Calculated properties

NaBaAs (P63/mmc) / LDA (remark: doubtful: it includes the strain energy of another functional's geometry) / formation energy -0.9 eV/atom
Bi4SSe3Te2 (R3m) / LDA (remark: doubtful: it includes the strain energy of another functional's geometry) / formation energy -0.3 eV/atom
Sc2ZrGa (Pmmm) / r2SCAN / formation energy -0.3 eV/atom
Ca2La2O2S3 (C2/m) / vdW-DF / formation energy -2.8 eV/atom
BaSn2S3 (I4/mmm) / AM05 / formation energy -1.0 eV/atom
RhInBr6 (C2) / r2SCAN (remark: doubtful: it includes the strain energy of another functional's geometry) / formation energy -0.9 eV/atom
TiNbMoRu (F-43m) / SCAN / formation energy -0.4 eV/atom
Cd3HgSSe3 (Pm) / PBEsol / formation energy -0.5 eV/atom
BaLaCuS4 (I4mm) / r2SCAN / formation energy -1.6 eV/atom
Sn3As2Se5S (P1) / PET-OMat-S (machine-learned potential) / formation energy -0.3 eV/atom
Co2IrSi3 (P4/mmm) / LAK (remark: doubtful: it includes the strain energy of another functional's geometry) / formation energy -0.1 eV/atom
Al6GaN3As4 (R3m) / SevenNet-l3i5 (machine-learned potential) / formation energy -0.4 eV/atom
Sc5Y3N8 (P4mm) / r2SCAN+D3(BJ)-ATM / formation energy -2.1 eV/atom
Li3PSe4 (P-43m) / PBEsol / formation energy -0.7 eV/atom
InGa4AsP4 (R3m) / r2SCAN+D3(BJ) (remark: doubtful: it includes the strain energy of another functional's geometry) / formation energy -0.4 eV/atom
LaEuPd6Au4 (Immm) / PBEsol / formation energy -0.6 eV/atom
AgInS2 (R3m) / PBEsol / formation energy -0.4 eV/atom
In2Ga2N3Sb (Amm2) / r2SCAN+SOC / formation energy 0.1 eV/atom
IrCu2Al4 (Cmmm) / r2SCAN / formation energy -0.5 eV/atom
WIr5Al4 (P4/mmm) / PBEsol / formation energy -0.8 eV/atom
BaSrMgB2O6 (Cm) / MACE-MPA-0 (machine-learned potential) / formation energy -2.9 eV/atom
LiRbTe (F-43m) / HSE06 / formation energy -0.9 eV/atom
Ti4MoS5Se5 (P3m1) / r2SCAN+rVV10 / formation energy -1.3 eV/atom
PbCd3Zn2Se6 (Cm) / r2SCAN / formation energy -0.7 eV/atom
NbRu5Al4 (P4/mmm) / PET-OMat-S (machine-learned potential) / formation energy -0.6 eV/atom
NbTe2 (P63/mmc) / SevenNet-0 (machine-learned potential) (remark: doubtful: it includes the strain energy of another functional's geometry) / formation energy -0.5 eV/atom
LaYPd2 (Fm-3m) / PBEsol / formation energy -0.7 eV/atom
Cd4MgZnSe5Te (Cm) / PET-OMat-S (machine-learned potential) / formation energy -0.7 eV/atom
FeAs2 (Pnnm) / r2SCAN / formation energy -0.1 eV/atom; vs experiment: formation enthalpy = -86 kJ/mol (powder, high-temperature calorimetry by Stolyarova)
CsLiSnBr2Cl4 (C2) / PBEsol / formation energy -1.4 eV/atom
Cs2CN2 (C2/m) / r2SCAN / formation energy -0.6 eV/atom
HgZnS2 (I-42d) / PBEsol / formation energy -0.5 eV/atom